Simulation summary

Formula  Symmetry  System  Functional  Mean atomic volume [Å3/atom]  experiment
IrRhSr2Zn4  No. 38  -  PET-OMAD-S (machine-learned potential)  20.7  -
BiNb2Ni  No. 11  +0.5% biaxial strain parallel to (010)  HSE06 hybrid DFT  18.0  -
hcp Ni  No. 194  -  GGA-PBEsol  10.4  Ni (Fm-3m): volume = 10.94 Å³/atom (diffraction)
As2Ga3InP2  No. 156  -  r2SCAN+D3(BJ)  22.7  -
CdHgSTe  No. 160  +2% biaxial strain parallel to (0001)  GGA-PBEsol  30.3  -
CdF6MgTl2  No. 123  at p = 12 GPa  GAM  14.4  -
C7H8N4S  No. 4  -  rVV10  10.0  volume = 10.49 Å³/atom (296 K, diffraction)
Pd2PtW  No. 139  +3% biaxial strain parallel to (001)  MACE-MPA-0 (machine-learned potential)  15.7  -
InOTi3  No. 63  at p = 3 GPa  GGA-PBEsol  14.3  -
C3In5N  No. 186  -  GGA-PBEsol  16.5  -
Ag2GaO4V  No. 12  -  MACE-MPA-0 (machine-learned potential)  12.8  -
CuRhSc2  No. 225  -  GGA-PBEsol  16.4  -
Sn4SSe6Te  P3m1  +1.5% uniaxial strain along [11-20]  r2SCAN+D3(BJ)  26.7  -
Cu4Sn2Sr  No. 140  -1.2% biaxial strain parallel to (001)  GGA-PBEsol  17.8  -
Cu2GeSb2Sr  No. 164  -  GGA-PBEsol  21.8  -
WPd7  I4/mmm  -  MACE-MPA-0 (machine-learned potential)  15.3  -